First-principles data

compound, space group, case, functional, result, lab value
UPt2Ge2, P4/nmm, -, DFT-LDA, net spin moment 0.41 μ_B/atom, -
alpha-Ti3C2Si, -, +3% (10-10) biaxial strain, HSEsol, density of states within about 0.4 eV of the Fermi energy 0.257 states/eV per atom; strain energy 29.20 meV atom⁻¹; mean in-plane stress (negative in compression) 12.82 GPa, -
arsenopyrite-type IrN2, -, -2.25% (100) biaxial strain, r²SCAN, V/N 8.9 Å³ per atom, -
Mg5NiIn, P4/mmm, +1.5% (001) biaxial strain, r²SCAN, length of lattice vector a 4.540 Å; lattice parameter c 6.983 Å; ρ 3.405 g/cm3; mean nearest-neighbour distance 2.789 Å; minimum first-shell coordination distance d_min of In 3.079 Å; d_max from In to its first coordination shell 3.210 Å, -
TiCo4Al3, I4/mmm, at 12 GPa, r²SCAN, density of states within about 0.2 eV of the Fermi energy 0.453 states/eV per atom; spin polarization ratio near the Fermi energy 74.53 %; maximum spin magnetic moment on a single atom 0.462 Bohr magnetons, -
Mg3ZnSn2Si2O12, P1, -, GGA-PBEsol, hole effective mass (harmonic mean over directions) 2.557 m_e, -
Hg2Zn6SeSTe6, Cm, -, HSE, V/N 28.6 Å³ per atom, -
PdPt3Si4, Cc, -, PET-OMat-S (machine-learned potential), Hill-averaged shear modulus G_H 62.67 GPa; VRH-averaged elastic modulus E 167.1 GPa; highest Γ-point phonon frequency of the simulation cell 402.2 cm⁻¹; relative energy vs. Pm ordering -1.313 meV atom⁻¹; Poisson's ratio from the Hill-averaged bulk and shear moduli 0.333; isotropic aggregate V_P 4.788 km s⁻¹, -
Au7Cu2, P-31m, -, SevenNet-l3i5 (machine-learned potential), ΔH_f 0.00 eV/atom, -
Os2As2TeSe, P-1, -, DFT-LDA, calculated minimum direct band gap 1.110 eV, -
Pb4HgO5, I4/m, -, MS-PBEl, electron effective mass 0.33 m_e, -
BeCd4Se5, I-4, -, r²SCAN, hole effective mass (harmonic mean over directions) 0.291 m_e, -
Sn2PtSe6, P-3m1, -, M06-2X, calculated band gap E_g 2.61 eV, -
Ag5HCl4, I4/mmm, -, GGA-PBEsol, ρ 6.087 g/cm3; mean nearest-neighbour distance 2.359 Å; length of lattice vector a 3.679 Å; lattice parameter c 27.50 Å; mean Ag-site bond distance (CN = 6) 2.662 Å, -
HfTi2N, Cmmm, -, SevenNet-l3i5 (machine-learned potential), ΔH_f -0.97 eV/atom, -
Pd, Fm-3m, -, EAM (force field), bulk modulus K 195 GPa, "bulk modulus = 190 GPa (powder, X-ray diffraction in a diamond anvil cell to 80 GPa)"